Compound; Space group; Case; expt.; Method; Remark; Result
Mo2Ru3Co2; P3m1; -; -; AM05; doubtful; "average DOS within approximately ±0.4 eV of the Fermi level 1.065 states/eV per atom; spin polarization near E_F -3.05 %; maximum site-projected spin moment 1.508 μ_B"
PdCu8; I4/mmm; (100) surface, 7.6 Å film; -; HSE06 hybrid DFT; doubtful: it includes the strain energy of another functional's geometry; surface formation energy 1.51 J m-2
Cs2NbSeCl5; I4mm; (100) face, slab thickness = 7.3 Å; -; DFT-LDA; -; electron affinity 4.62 eV
BaI4; P-1; (100) face, slab thickness = 11.5 Å; -; optB88-vdW; -; VBM depth below vacuum 5.90 eV
CaZn4Al2; I4/mmm; -; -; MACE-MPA-0 (machine-learned potential); without LO-TO splitting; ω_max(Γ) 360 cm^-1
Sc3HfTiN4; C2/m; -; -; GAM; doubtful: it includes the strain energy of another functional's geometry; formation energy referenced to the R-3m phases of Sc3Hf2N4 and Sc3Ti2N4 2.941 meV/atom
ordered LaAs0.5Sb0.5; R-3m; Bi at the Sb position, 1 out of 7; -; OFR2; -; average DOS within approximately ±0.4 eV of the Fermi level 0.159 states/eV per atom
MnRu2As; Fm-3m; -; -; DFT-LDA; -; "average DOS within approximately ±0.2 eV of the Fermi level 0.638 states/eV per atom; Fermi velocity averaged over the Fermi surface 3.093 10⁵ m/s; spin polarization near E_F 84.70 %; maximum site-projected spin moment 3.158 μ_B"
Zr8Si; I4/mmm; (001) surface, 8.4 Å film; -; DFT (PBEsol); -; average DOS within approximately ±0.2 eV of the Fermi level 1.391 states/eV per atom
ordered ZnSe0.5Te0.5; Pmm2; neutral Se vacancy (site 2 of 2), supercell size: 24 atoms; -; r2SCAN meta-GGA; -; "average outward relaxation of the first-neighbor shell around the defect -0.113 Å; maximum change in position of a host atom 0.684 Å"
ZrNbW2N4; P-6m2; (11-20) face, slab thickness = 7.3 Å; -; vdW-DF-cx; -; average DOS within approximately ±0.2 eV of the Fermi level 0.531 states/eV per atom
Ca2Zn4AlGe3; P-4m2; Ag at the Zn position (site 3 of 3), 1 out of 16; -; HISS; -; average DOS within approximately ±0.4 eV of the Fermi level 0.145 states/eV per atom
lonsdaleite elemental silicon; -; (10-11) face, 13.2 Å layer with hydrogen surface passivation; -; DFT (PBEsol); -; surface formation energy with respect to the bulk and H2 molecules 0.325 J m-2
NbTi2C3; P-3m1; (10-10) surface, 5.3 Å film; -; HSE12; doubtful: it includes the strain energy of another functional's geometry; surface formation energy 3.97 J m-2
Co2CuAl3; P4/mmm; (101) face, slab thickness = 10.8 Å; -; r2SCAN meta-GGA; -; computed VBM–CBM gap 0.00 eV
GaPO2S2; P1; As at the P position, 1 out of 6; -; r2SCAN+D4+SOC; doubtful: it includes the strain energy of another functional's geometry; substitutional energy 2.44 eV
Ti3VGe4Si4; C2; neutral H in an interstitial position, 36-atom cell, μ_i = μ_i(pure element); -; DFT (PBEsol); -; formation enthalpy 0.42 eV
GeTe2; I-42d; (110) surface, 10.3 Å film; -; HSE06 hybrid DFT; doubtful: it includes the strain energy of another functional's geometry; surface formation energy 0.39 J m-2
Mo2SSeTe2; Cm; atomically thin sheet, 1-layer; -; PET-MAD-S 1.6+D3(BJ) (machine-learned potential); -; formation energy per atom -0.51 eV per atom
La2Rh4Ga3Al; P-4m2; neutral Rh-on-Ga antisite (5-fold site), 30-atom cell, from the pure elements; -; r2SCAN meta-GGA; -; formation enthalpy 1.52 eV
Cs3IrH6; Fm-3m; -; -; r2SCAN meta-GGA; -; atomic volume 18.8 Å³ per atom
InClBr2; P1; Te substituting for Cl (site 2 of 2), 1 in 8; -; r2SCAN+D3(BJ); -; "total magnetic moment per cell 1 μ_B; maximum site-projected spin moment 0.602 μ_B"
Mn5Ge3; Im-3m; -; "Mn5Ge3 (hexagonal D8_8 (Mn5Si3 type), P63/mcm): ordered moment 2.82 μB (single crystal, for Mn, 2 K, isothermal dc magnetization); Mn5Ge3 (hexagonal Mn5Si3 (D8_8) type, P63/mcm): magnetic anisotropy constant 0.42 MJ/m³ (77 K, c-axis easy, torque)"; DFT (PBEsol); -; "average DOS within approximately ±0.4 eV of the Fermi level 0.981 states/eV per atom; spin polarization near E_F -27.58 %; maximum site-projected spin moment 2.130 μ_B; MAE (positive for easy axis) 0.000 meV/atom; magnetocrystalline anisotropy constant K (K > 0 for an easy axis) 0.000 MJ/m³; orbital moment m_orb of the most strongly magnetic element 0.019 μ_B"
NbNiCuAl; F-43m; -; -; HSE12; -; computed VBM–CBM gap 0.00 eV